Calculated properties

Compound, Space group, Case, Theory, Result, observed
Ag₂ZnGeTe₄, I4̄, -, r²SCAN, cell parameter a 6.349 Å; c-axis length 12.10 Å; mass per unit volume 5.883 g/cc; mean nearest-neighbour (NN) spacing 2.667 Å; average distance d_avg from Ag to the 4 nearest atoms 2.782 Å, -
InGaAl₂Sb₄, P222, -, GGA-PBEsol, density of states within about 0.4 eV of the Fermi energy 0.385 states/eV per atom, -
beta-Sn, I41/amd, -, GGA-PBEsol, average volume per atom 27 Å^3/atom, "volume 27.06 Å³/atom (298 K, diffraction)"
LaCo, P6₃/mmc, -, PBEsol+DMFT, largest paramagnetic-state d-shell local moment at long times 0.435 μB; largest instantaneous d-shell magnetic moment 1.472 μB; ratio of the quasiparticle effective mass to the band mass 1.770, -
MnFe, Pm3̄m, -, DFT-LDA, net magnetic moment μ 1.5 Bohr magnetons per atom, -
YAgSi, P63/mmc, -, HSE, enthalpy of formation -0.6 eV per atom, -
FeCoNiPt, Pmm2, "m/n superlattice, m = 1, n = 1", EAM (force field), elastic Debye temperature θD 294.5 K, -
W₄RuRhAg₂, Pmma, "m/n superlattice, m = 2, n = 2", r²SCAN, enthalpy of formation 0.4 eV per atom, -
NiPtGe₄, P2₁2₁2, "m/n superlattice, m = 2, n = 2", r²SCAN, average distance d_avg from Ni to the 6 nearest atoms 2.417 Å, -
CoNiPt₂, Pmmm, "m/n superlattice, m = 3, n = 3", r²SCAN, theoretical electronic band gap 0.0 eV, -
Cs₄Cd₄P₂BiSb, P4mm, "m/n superlattice, m = 2, n = 2", PET-OMat-S (machine-learned potential), average volume per atom 35 Å^3/atom, -
2H-AgGaO2, P63/mmc, -, TPSSh, theoretical electronic band gap 1.5 eV, "AgGaO2 (β, cristobalite type): band gap 2.18 eV"